Computed values

Fe2PdPtTe8 in C2/m, +2% biaxial strain in the (001) plane by DFT-PBEsol → lattice constant a 10.81 Å, lattice constant b 7.884 Å, lattice constant c 8.615 Å, density 8.343 g/cm³, mean distance to the nearest neighbour 2.582 Å, longest distance from Te to its first shell of neighbours 2.730 Å
AgSb2F12 in P-1 by r2SCAN+D3(BJ) (remark: doubtful: two programs disagree under rVV10) → lattice constant a 5.079 Å [measured: a = 5.224, b = 5.467, c = 8.779 Å (single crystal, single-crystal X-ray diffraction, on the paper's own axes)]
NbCrO3 in R-3c by DFT (r2SCAN) → lattice constant a 5.326 Å, lattice constant c 14.18 Å, density 5.515 g/cm³, mean distance to the nearest neighbour 2.037 Å
SrO2 in Pnma, (001) in-plane biaxial strain of +1.6% by DFT-PBEsol → lattice constant a 8.312 Å, lattice constant b 4.946 Å, lattice constant c 5.031 Å, density 3.842 g/cm³, mean distance to the nearest neighbour 1.820 Å, shortest distance from O to its first shell of neighbours 1.487 Å [measured: unstrained SrO2 (I4/mmm): density = 4.78 g/cm³]
Zr3S4Te2 in P3m1 by r2SCAN+D3(BJ) → lattice constant a 3.761 Å, lattice constant c 18.60 Å, density 4.789 g/cm³, mean distance to the nearest neighbour 2.637 Å, shortest distance from S to its first shell of neighbours 2.539 Å, longest distance from S to its first shell of neighbours 2.587 Å
Bi2InAu2 in P6_3/mmc, at a pressure of 2 GPa by DFT (r2SCAN) → lattice constant a 4.705 Å, lattice constant c 13.38 Å, density 12.00 g/cm³, mean distance to the nearest neighbour 2.847 Å, shortest distance from In to its first shell of neighbours 3.038 Å, longest distance from In to its first shell of neighbours 3.038 Å
Ni3Pt3TiHf in Fmmm by DFT (r2SCAN) → lattice constant a 7.570 Å, lattice constant b 7.707 Å, lattice constant c 15.22 Å, density 14.78 g/cm³, mean distance to the nearest neighbour 2.635 Å, shortest distance from Ni to its first shell of neighbours 2.623 Å
Ti3Si5Ge in C2, -0.75% uniaxial strain along [100] by DFT (r2SCAN) → lattice constant a 4.705 Å, lattice constant b 8.228 Å, lattice constant c 6.602 Å, density 4.635 g/cm³, mean distance to the nearest neighbour 2.564 Å, shortest distance from Si to its first shell of neighbours 2.538 Å
SnAgY in P6_3mc by DFT (r2SCAN) → lattice constant a 4.706 Å, lattice constant c 7.447 Å, density 7.336 g/cm³, mean distance to the nearest neighbour 2.888 Å, shortest distance from Y to its first shell of neighbours 3.047 Å, longest distance from Y to its first shell of neighbours 3.723 Å [measured: a = 4.683, c = 7.372 Å (polycrystal, X-ray diffraction)]
Sn3PdBa in I4mm by DFT (r2SCAN) → lattice constant a 4.920 Å, lattice constant c 11.28 Å, density 7.297 g/cm³, mean distance to the nearest neighbour 2.873 Å [measured: a = 4.879 Å (X-ray powder diffraction)]
InAlGa6As7Sb in Cm, -1.5% strain applied along the [001] axis by DFT (r2SCAN) → lattice constant a 13.45 Å, lattice constant b 8.198 Å, lattice constant c 6.953 Å, density 5.228 g/cm³, mean distance to the nearest neighbour 2.468 Å, shortest distance from Sb to its first shell of neighbours 2.586 Å
Te in P3_121 by hybrid DFT (HSE06) → lattice constant a 4.652 Å, lattice constant c 5.802 Å, density 5.844 g/cm³, mean distance to the nearest neighbour 2.795 Å, shortest distance from Te to its first shell of neighbours 2.795 Å, longest distance from Te to its first shell of neighbours 2.795 Å [measured: a = 4.457, c = 5.927 Å (A8 (Se type), hexagonal, 298 K), density = 6.24 g/cm³ (hexagonal (trigonal symmetry), 298 K)]
CrPt in Pmma by DFT (r2SCAN) → lattice constant a 4.422 Å, lattice constant b 2.754 Å, lattice constant c 4.765 Å, density 14.14 g/cm³, mean distance to the nearest neighbour 2.688 Å, shortest distance from Pt to its first shell of neighbours 2.688 Å
CsKI2O6 in Pm, -0.75% biaxial strain in the (001) plane by hybrid DFT (HSE06) → lattice constant a 4.545 Å, lattice constant b 6.440 Å, lattice constant c 6.622 Å, density 4.472 g/cm³, mean distance to the nearest neighbour 2.049 Å, shortest distance from K to its first shell of neighbours 2.924 Å
Si4CGe3 in P3m1 by DFT (r2SCAN) → lattice constant a 3.710 Å, lattice constant c 12.39 Å, density 3.848 g/cm³, mean distance to the nearest neighbour 2.218 Å
PbZrMg2O6 in R3, (0001) in-plane biaxial strain of +2% by hybrid DFT (HSE06) → lattice constant a 5.429 Å, lattice constant c 14.09 Å, density 6.138 g/cm³, mean distance to the nearest neighbour 2.073 Å, shortest distance from Mg to its first shell of neighbours 2.077 Å, longest distance from Mg to its first shell of neighbours 2.215 Å
Nb3TaAsP3 in Cm by DFT (r2SCAN) → lattice constant a 11.99 Å, lattice constant b 3.354 Å, lattice constant c 6.751 Å, density 7.998 g/cm³, mean distance to the nearest neighbour 2.544 Å, β of the conventional cell 106.3 °
Al2CuNi3 in P3m1 by DFT (r2SCAN) → lattice constant a 2.635 Å, lattice constant c 11.78 Å, density 6.879 g/cm³, mean distance to the nearest neighbour 2.451 Å, shortest distance from Ni to its first shell of neighbours 2.433 Å, longest distance from Ni to its first shell of neighbours 2.635 Å
WTl2Br6 in Fm-3m, (111) in-plane biaxial strain of -1% by DFT (r2SCAN) → lattice constant a 10.30 Å, density 6.524 g/cm³, mean distance to the nearest neighbour 2.760 Å, shortest distance from W to its first shell of neighbours 2.514 Å, longest distance from W to its first shell of neighbours 2.514 Å, strain normal to the (111) plane 0.709 %
PbTe3 in P4/nmm by DFT (r2SCAN) → lattice constant a 4.513 Å, lattice constant c 13.15 Å, density 7.314 g/cm³, mean distance to the nearest neighbour 3.168 Å
CePdIn2 in Cmcm by DFT-PBEsol → lattice constant a 4.634 Å, lattice constant b 10.49 Å, lattice constant c 7.238 Å, density 8.989 g/cm³, mean distance to the nearest neighbour 2.820 Å [measured: a = 4.621, b = 10.694, c = 7.455 Å (single crystal, 293 K, single-crystal X-ray diffraction, on the paper's own axes)]
Bi2MgBa2 in Cmc2_1, -1.6% strain applied along the [010] axis by DFT (r2SCAN) → lattice constant a 5.019 Å, lattice constant b 18.43 Å, lattice constant c 8.699 Å, density 5.917 g/cm³, mean distance to the nearest neighbour 3.193 Å, shortest distance from Mg to its first shell of neighbours 2.956 Å
Ta4Te7S in Pm, (001) in-plane biaxial strain of +1.5% by r2SCAN+D3(BJ) → lattice constant a 6.394 Å, lattice constant b 3.693 Å, lattice constant c 13.62 Å, density 8.627 g/cm³, mean distance to the nearest neighbour 2.707 Å, shortest distance from Ta to its first shell of neighbours 2.448 Å
NiCoSi2 in P2_1, (010) in-plane biaxial strain of +2.4% by DFT (r2SCAN) → lattice constant a 4.516 Å, lattice constant b 4.330 Å, lattice constant c 4.526 Å, density 6.521 g/cm³, mean distance to the nearest neighbour 2.314 Å, shortest distance from Ni to its first shell of neighbours 2.323 Å